First-principles data

Y2CuAg (Amm2) was studied in DFT-r2SCAN, where its volume per atom equals 23.2 Å^3/atom.
Ga1 Hf4 O2 Zn1 (P-6m2, hexagonal) was studied in DFT-PBEsol, where its lowest Γ-point phonon frequency excluding acoustic modes (imaginary reported as negative) equals 48.43 1/cm.
Mg1 Te3 Zn2 (Cmc2₁, orthorhombic) was studied in GW (G0W0 from r²SCAN), where its calculated E_gap equals 3.14 eV.
In4NAs3 (Cm) was studied in DFT-HSE06, where its volume per atom equals 24.6 Å^3/atom.
Within DD-r²SCANH, zinc-blende beryllium telluride is found to have a calculated E_gap of 2.99 eV. In the lab, it shows a band gap of 2.8 eV.
Within DFT-PBEsol, N1 Se1 Ti1 Zr1 (R3m, rhombohedral) is found to have a volume per atom of 14.1 Å^3/atom.
Cs1 Ga1 Se2 (C2, monoclinic) was studied in DFT-r2SCAN (remark: without LO-TO splitting), where its top zone-centre optical mode equals 292 1/cm.
Within PBEsol+D3, In3 Sn2 (P-3m1, trigonal) is found to have a mean density of states in a window of roughly ±0.2 eV centred on E_F of 0.488 states/eV per atom.
Within DFT (LDA), As1 Cs2 Li1 Na3 P1 (Pm, monoclinic) (remark: without LO-TO splitting) is found to have a top zone-centre optical mode of 308 1/cm.
antiperovskite Sc3InN (Pm-3m) (-1% uniaxial strain along [111]) was studied in PET-MAD-S 1.6 (machine-learned potential), where its volume per atom equals 17.6 Å^3/atom. When unstrained Sc3InN (Pm-3m) is measured, the volume is 17.60 Å³/atom (diffraction).
Within DFT-r2SCAN, Ca6 Hf1 S6 Se2 (Fm-3m, cubic) is found to have a lowest Γ-point phonon frequency excluding acoustic modes (imaginary reported as negative) of 85.24 1/cm.
copper sulfate (CuSO₄) (I-4, tetragonal) (fixed AgSO₄ cell) was studied in DFT-r2SCAN (remark: doubtful: the cells may be in different spin or electronic states, so their differences needn't come from the stated change; without LO-TO splitting), where its top zone-centre optical mode equals 1049 1/cm. Measurements on unstrained CuSO4 (Pnma) find a highest zone-centre phonon of 1195 cm⁻¹ (powder, Raman).
Within LDA+U, 3R-copper indium oxide is found to have a calculated lowest direct bandgap of 1.288 eV.
Al5 N4 Sb1 (R3m, rhombohedral) was studied in DFT-PBEsol, where its formation energy from the elements equals -1.05 eV/atom.
MgHgC4N4S4 (I-4) was studied in TM (remark: doubtful: it relaxed to a cell whose proportions differ from the given one's by over 8%), where its volume per atom equals 18.1 Å^3/atom.
D03 triiron aluminide (+1% (001) biaxial strain) was studied in DFT-r2SCAN (remark: without LO-TO splitting), where its top zone-centre optical mode equals 372 1/cm.